DFT results

- Pr2HfN2S2 [I4/mmm]: MACE-MPA-0 (machine-learned potential) mean atomic volume 18 A^3/atom
- CdZnSSe [P6_3mc]: r2SCAN0 theoretical Eg^dir 3.161 eV; vs expt.: Cd0.5Zn0.5S0.5Se0.5 (wurtzite, P63mc): band gap 2.45 eV (film, 300 K, optical transmission)
- C12H16CdN2O8 [C2/m], under 1.5 GPa: r2SCAN+D3(BJ) mean atomic volume 9 A^3/atom; vs expt.: C12H16CdN2O8 (C2/m) at ambient pressure: volume 9.86 Å³/atom (293 K, diffraction)
- RuPt [P4/mmm], [001], [100] shear strain component = +1.12%: DFT (PBEsol) average DOS within approximately ±0.2 eV of the Fermi level 1.334 states/eV per atom, mean magnitude of the group velocity on the Fermi surface 4.851 10⁵ m/s, E(ε) − E(0) 1.304 meV/atom, tangential stress 2.582 GPa
- In3Ga2P5 [P4/mmm]: SCAN+rVV10 (remark: doubtful: it includes the strain energy of another functional's geometry) formation energy from the elements 0.1 eV atom⁻¹
- Co3AuSn6 [R-3m]: r2SCAN+rVV10 mean atomic volume 19 A^3/atom
- Au3Ge [Pmmn]: r2SCAN meta-GGA mean atomic volume 18 A^3/atom
- Sc3IrO6 [R-3]: B3PW91 theoretical Eg^dir 4.095 eV
- Ag [Fm-3m], -0.75% (111) biaxial strain: SCC-DFTB (tight binding) average DOS within approximately ±0.2 eV of the Fermi level 0.335 states/eV per atom, mean magnitude of the group velocity on the Fermi surface 11.72 10⁵ m/s, E(ε) − E(0) 0.875 meV/atom, mean in-plane stress σ∥ (positive = tensile) -1.067 GPa
- CuBi2S3F [P2_1/m], +2% uniaxial deformation along [010], cell otherwise fixed: DFT (PBEsol) (remark: doubtful: the gap is so narrow that the bands may be crossed or inverted) theoretical Eg^dir 0.096 eV
- Sr2NiO2Cl2 [I4/mmm], magnetic moments reversed on every other (101) plane: DFT (PBEsol) average DOS within approximately ±0.4 eV of the Fermi level 0.513 states/eV per atom, largest local magnetic moment (spin contribution) 0.383 μ_B, energy with respect to the ferromagnetically initialized state 10.29 meV per Ni atom
- BaLi2O2 [I4_1/amd]: r2SCAN meta-GGA mh* (harmonic average over directions) 1.155 m₀
- Mg2ScPd3 [P4/mmm]: BEEF-vdW lowest optical phonon frequency at Γ (imaginary shown as negative) 80.86 cm⁻¹
- MgLa3O [Pm-3m], at 0.5 GPa: DFT (PBEsol) average DOS within approximately ±0.2 eV of the Fermi level 0.764 states/eV per atom
- WMo3Se3Te5 [P3m1], -3% (0001) biaxial strain: HSE03 theoretical Eg^dir 1.288 eV
- NbReS3Se [P3m1]: rVV10 average DOS within approximately ±0.2 eV of the Fermi level 0.781 states/eV per atom, spin polarization P close to the Fermi level 35.79 %, polycrystalline shear modulus in the Voigt-Reuss-Hill approximation 11.91 GPa, Hill Young's modulus EH 32.95 GPa, C11 82.68 GPa, C12 65.08 GPa